orthorhombic ordered PtSe$_{0.5}$S$_{0.5}$ [No. 69], ε = -2.25% along [100], all other strain components zero / DFT (PBEsol) / lowest zone-center optical phonon frequency (negative if imaginary) 63.87 cm⁻¹
rhombohedral SnGeBi$_{2}$Te$_{5}$ [No. 160] / r2SCAN0 / calculated electronic band gap 0.93 eV
SrAgO2 [P4/mmm], +1.6% uniaxial strain along [001] / HSE06 hybrid DFT / lowest zone-center optical phonon frequency (negative if imaginary) 97.35 cm⁻¹
orthorhombic SrNbNO$_{2}$ [No. 46] / mBEEF / formation energy -2.54 eV atom⁻¹
orthorhombic Cd$_{2}$SnO$_{4}$ / r2SCAN meta-GGA (remark: without LO-TO splitting) / ω$_{max}$(Γ) 611 cm⁻¹
orthorhombic ZrPtZn$_{2}$ [No. 63] / DFT (PBEsol) / intrinsic resistivity at 300 K 35.5 μΩ·cm
monoclinic TiZrMoSi$_{6}$ [No. 3] / DFT-LDA (remark: doubtful: it includes the strain energy of another functional's geometry) / formation energy -0.60 eV atom⁻¹
orthorhombic KNbO$_{3}$, sheared by +2.25% between the [001] and [100] axes / r2SCAN+D3(BJ)-ATM (remark: without LO-TO splitting) / ω$_{max}$(Γ) 604 cm⁻¹ [expt.: unstrained KNbO3 (orthorhombic perovskite, Amm2): highest zone-centre phonon 600 cm⁻¹ (ceramic, 300 K, Raman)]
orthorhombic InGaAlAs$_{3}$ [No. 20] / r2SCAN meta-GGA / hole effective mass (harmonic mean over directions) 0.157 m0
La2AlCd [P4/mmm] / DFT-LDA / density of states within about 0.2 eV of the Fermi energy 0.826 states/eV per atom / average electron speed at the Fermi level 3.302 10⁵ m/s
trigonal MnNi$_{3}$Ga$_{2}$ [No. 164], biaxially strained by -1.5% in the (0001) plane / HSEsol / density of states within about 0.2 eV of the Fermi energy 0.399 states/eV per atom / spin polarization around the Fermi energy -28.14 % / maximum site-projected spin moment 4.096 μ_B / strain energy per atom 5.110 meV atom⁻¹ / average of the two in-plane principal stresses (tension taken as positive) -4.641 GPa
TiCd2Sn [P4/mmm] / DFT (PBEsol) / bulk resistivity × MFP, directional mean 16.50 10⁻¹⁶ Ω m² / ρ$_{0λ}$ within the basal plane 15.63 10⁻¹⁶ Ω m² / product of resistivity and electron mean free path along the c direction 18.55 10⁻¹⁶ Ω m² / VRH Poisson's ratio 0.302 / longitudinal sound velocity v$_{l}$ (polycrystalline) 4.160 km/s / polycrystalline shear wave velocity 2.215 km/s
HfCu2Zn [P4/mmm], on the lattice of HfIr2Zn / DFT (PBEsol) / product of resistivity and electron mean free path along the c direction 5.650 10⁻¹⁶ Ω m²
tetragonal Al$_{4}$C$_{2}$SSe [No. 82], sheared by +1.8% between the [100] and [001] axes / PET-OMat-S (machine-learned potential) / strain energy per atom 1.484 meV atom⁻¹ / σ$_{shear}$ 1.645 GPa
tetragonal ordered Hf$_{0.25}$Zr$_{0.75}$O$_{2}$ [No. 121] / DFT-LDA (remark: doubtful: it includes the strain energy of another functional's geometry) / formation energy -3.85 eV atom⁻¹
SnPb5Si2 [Amm2] / r2SCAN meta-GGA / lowest zone-center optical phonon frequency (negative if imaginary) 14.25 cm⁻¹